Calculated properties

r²SCAN predicts that Ca2PF (space group R-3m) has a volume per atom of 20.8 Å3/atom.
r²SCAN gives RbLiZn$_{2}$O$_{3}$ (space group P4$_{2}$/mnm) a volume per atom of 13.0 Å3/atom. As measured, it has a volume of 13.08 Å³/atom (diffraction).